DFT results

formula; symmetry; system; theory; ionization energy [eV]; expt.
ScTeI; -; isolated sheet; HISS; 6.00; -
(010)-oriented Pb3SSe2 surface; P21/m; 6.4 Å film; PBEsol; 4.52; -
Ag2Cu3F8; C2/m; (110) surface, 10.2 Å film; HSE12s; 8.38; -
(010)-oriented SrYCuS3 surface; P21/m; 5.8 Å film; PBEsol; 4.44; -
(010)-oriented BiAlTe3 surface; P21/m; 16.6 Å film; PBEsol; 5.15; -
(010)-oriented CdZn3S3Se surface; Cm; 3.9 Å film; N12-SX; 6.71; -
SnPtSe4; C2/m; isolated sheet, 1 layer; HSE06; 6.05; -
Cs2SnCl2I2; I4/mmm; (100) surface, 13.8 Å film; PBEsol+D3; 4.70; -
NaLiTe; Pnma; (001) surface, 8.3 Å film; TPSS; 3.99; -
(010)-oriented HfTiSi2O8 surface; Immm; 9.4 Å film; TASK; 7.76; -
SrCoTeO5; C2/c; (010) surface, 9.4 Å film; r²SCAN; 4.47; -
(100)-oriented RbLiCl2 surface; P4/nmm; 4.7 Å film; WC; 6.32; -
(010)-oriented AgCdAlTe3 surface; Cm; 8.9 Å film; r²SCAN; 5.51; -
(11-20)-oriented Ge3Si2C surface; P3m1; 3.7 Å film; PBEsol; 4.86; -
Zr2Sn3S5Se5; Cm; sheet, 1 layer; HSE06+D3(BJ); 6.61; -
ScI3; -; Lu_Sc center in a sheet, 1 in 8; AM05; 6.10; -
(11-20)-oriented InGa2B2Sb5 surface; R3m; 4.1 Å film; HSE06; 5.42; -
(110)-oriented chalcopyrite ZnSnN2 surface; -; 10.0 Å film; AM05; 5.18; -
(100)-oriented Gd2S3-type Sc2O3 surface; -; 5.6 Å film; LDA; 6.90; -
(010)-oriented Cu2SnS3 surface; Imm2; 5.7 Å film; PBEsol; 5.16; Cu2SnS3 (Cc): ionisation energy 5.18 eV (powder, photoemission yield spectroscopy)
(001)-oriented wolframite-type GaTaO4 surface; P2/c; 12.4 Å film; HSE06; 7.95; -
(010)-oriented Mg2Cd2HgS5 surface; Cm; 4.1 Å film; HSE06; 6.79; -
(001)-oriented TiVO4 surface; Pmma; 9.4 Å film; HSE06; 6.15; -
orthorhombic BeSiN2; Pna21; (100) surface, 7.5 Å film; PBEsol; 5.79; -
Na2PdCl6; -; neutral Na_Pd center in a sheet, 36-atom cell; HSE06; 8.08; -
(010)-oriented Pb2SeTe surface; C2/m; 11.1 Å film; BEEF-vdW; 4.75; -
In2GaNSb2; P3m1; (11-20) surface, 8.2 Å film; r²SCAN; 4.79; -
GeBi2Se4; R-3m; sheet, 2 layers; r²SCAN+rVV10; 5.64; -
(010)-oriented Mg2ZrO4 surface; C2/m; 5.0 Å film; HISS+SOC; 5.23; -
(010)-oriented CdTe surface; Pbca; 13.8 Å film; PBEsol; 5.38; CdTe (F-43m): ionisation energy 5.7 eV
(11-20)-oriented InAlO3 surface; R3c; 10.3 Å film; HISS; 8.17; -
(11-20)-oriented CsY2TlSe4 surface; P-6m2; 10.3 Å film; r²SCAN; 4.29; -